Computed values

ScCo3B (Pm-3m) was studied in rSCAN, where its mean density of states in a window of roughly ±0.2 eV centred on E_F equals 0.419 states/eV per atom, its spin polarization near the Fermi level equals -55.72 % and its largest on-site spin moment equals 0.559 Bohr magnetons.

monoclinic SnPtS2Se2 (C2/m) (+1.6% uniaxial strain along [001]) was studied in r2SCAN+D3(BJ), where its cell volume per atom equals 23.3 Å³/atom.

Within CAM-B3LYP, hexagonal RbScO2 (P63/mmc) (-1% uniaxial strain along [1-100]) (remark: without LO-TO splitting) is found to have a highest Γ-point phonon frequency of 628 cm-1.

tetragonal Hf2CrAuC (P4/mmm) (at 4 GPa) was studied in DFT (PBEsol), where its lowest Γ-point phonon frequency excluding acoustic modes (imaginary reported as negative) equals 91.20 cm-1.

Within TM, monoclinic Nb3W2Mo (P2/m) (+1.5% uniaxial strain along [001]) is found to have a mean density of states in a window of roughly ±0.2 eV centred on E_F of 0.666 states/eV per atom.

Within optB88-vdW, tetragonal MgTi2Cr (P4/mmm) is found to have a cell volume per atom of 16.7 Å³/atom.

Within r2SCAN+rVV10, triclinic Hf2ZrTiS4Se4 (P1) is found to have a ΔE_f of -1.64 eV per atom.

Within hybrid DFT (HSE06), As2O3 (Fdd2) is found to have a calculated band gap E_g of 4.72 eV. When As2O3 (phase not stated) is measured, the band gap is 4.0 eV.

La2Ru2GeSi (P4mm) was studied in PET-OMAD-S (machine-learned potential), where its modulus of rigidity (Hill average) equals 32.14 GPa, its VRH Young's modulus equals 85.51 GPa, its elastic stiffness c11 equals 164.1 GPa, its elastic stiffness c12 equals 86.18 GPa, its elastic stiffness c13 equals 49.02 GPa and its elastic stiffness c33 equals 99.91 GPa.

Within PBEsol+DMFT, MnRu2Bi (Fm-3m) is found to have a long-time d-shell moment in the paramagnet (maximum over sites) of 3.753 Bohr magnetons and a largest unscreened (instantaneous) d-shell local moment of 3.878 Bohr magnetons.

Within OFR2, hexagonal Ti4GeC2Sb (P-6m2) is found to have a ΔE_f of -0.84 eV per atom.

Within r2SCAN+SOC, monoclinic AgCuGa2TeS3 (Cm) (remark: doubtful: it includes the strain energy of another functional's geometry) is found to have a ΔE_f of -0.54 eV per atom.

Within r2SCAN+D3(BJ)+SOC, monoclinic Bi4SOSe2Cl4 (Cm) (+1.5% uniaxial strain along [001]) is found to have a calculated band gap E_g of 1.09 eV.

Within TPSS, trigonal TaTi5C3 (P31m) is found to have a calculated band gap E_g of 0.00 eV.

rhombohedral HgZnSSe (R3m) (-1.5% biaxial strain in the (0001) plane) was studied in Stillinger-Weber (force field), where its E_strained − E_unstrained equals 3.858 meV/atom and its mean in-plane stress (negative in compression) equals -1.709 GPa.

tetragonal GeHf2SiSb2 (P-4m2) was studied in optB86b-vdW, where its mean density of states in a window of roughly ±0.2 eV centred on E_F equals 0.338 states/eV per atom.

Within DFT (r2SCAN), trigonal CoAu2AgIn (P3m1) (remark: without LO-TO splitting) is found to have a highest Γ-point phonon frequency of 197 cm-1.

Within hybrid DFT (HSE06), trigonal Cu2AlGaO4 (P-3m1) (1 + 1 superlattice) is found to have a calculated band gap E_g of 2.89 eV. In experiments on CuAl0.5Ga0.5O2 (alloy, R-3m), the band gap is 2.84 eV (optical absorption).

Within PET-OMat-S (machine-learned potential), orthorhombic TaPt3 (Fmmm) is found to have a cell volume per atom of 15.9 Å³/atom. In the lab, TaPt3 (Pmmn) shows a volume of 15.39 Å³/atom (diffraction).

Within rSCAN, tetragonal YNiGe (P4/nmm) (remark: doubtful: it includes the strain energy of another functional's geometry) is found to have a ΔE_f of -0.79 eV per atom.

Within HISS, rhombohedral Sr2Au3Ge (R-3m) (-0.75% biaxial strain in the (0001) plane) is found to have a calculated band gap E_g of 0.00 eV.

Within DFT (PBEsol), cubic SnCl4 (P-43m) is found to have a calculated band gap E_g of 3.24 eV.

tetragonal Ti3Cu4 (I4/mmm) (-1% uniaxial strain along [001]) was studied in HISS, where its net magnetic moment μ equals 0.09 Bohr magnetons per atom.

Within DFT (PBEsol), orthorhombic Hf2PtNi (Amm2) is found to have a Poisson's ratio (Voigt–Reuss–Hill average) of 0.369, a polycrystalline longitudinal sound velocity of 4.085 km s⁻¹, a polycrystalline transverse sound velocity of 1.860 km s⁻¹ and a Debye characteristic temperature from elastic data of 242.0 K.

orthorhombic Zn2ZrO4 (Pbam) was studied in rigid-ion Morse (force field), where its lowest Γ-point phonon frequency excluding acoustic modes (imaginary reported as negative) equals 61.81 cm-1.

Within DFT (r2SCAN), tetragonal CuZn2AlS4 (I-42m) is found to have a hole effective mass (harmonic mean over directions) of 0.779 m₀.

monoclinic Sc2BiSbSe4Te2 (Cm) was studied in HSE06+D3(BJ), where its electron band mass equals 0.85 m₀.

tetragonal LiAgZnSiSe4 (I-4) was studied in DFT (PBEsol), where its Debye characteristic temperature from elastic data equals 228.4 K.

Within r2SCAN+D3(BJ), tetragonal RbMgH2F (P4/mmm) is found to have an electron band mass of 0.42 m₀.

tetragonal Ti4MoAl3 (P4/mmm) was studied in DFT (PBEsol), where its lowest Γ-point phonon frequency excluding acoustic modes (imaginary reported as negative) equals 104.5 cm-1.

Within DFT (PBEsol), Ca3AlN (Pm-3m) (on the lattice of Ca3GaN) is found to have a mean density of states in a window of roughly ±0.2 eV centred on E_F of 0.733 states/eV per atom, a Drude ħω_p (rms average over x, y and z) of 3.506 eV and a ρ_0λ averaged over transport directions of 16.21 10⁻¹⁶ Ω m².

Within DFT (r2SCAN), beta-SrCN2 is found to have a bulk modulus K of 63 GPa.